Calculated properties

crystal  space group  theory  cell volume per atom [Å³ per atom]  observed
C$_7$H$_5$Cl$_6$OSb  #11  r2SCAN+rVV10  16.1  volume = 16.57 Å³/atom (123 K, diffraction)
Fe$_2$AlGe  #123  DFT-r2SCAN  12.3  -
CsSn5Cl11  C2/m  r2SCAN+rVV10  29.6  -
Ti$_4$MoCu$_3$  #123  DFT-r2SCAN  14.8  -
MnFeSi  #156  DFT-r2SCAN  10.7  -
MgRuCl$_6$  #162  r2SCAN+rVV10  24.3  -
Mo$_2$Cu$_3$Ga$_8$  #220  DFT-r2SCAN  16.2  -
Ti$_4$Ta$_2$C$_3$P$_3$  #15  DFT-r2SCAN  12.9  -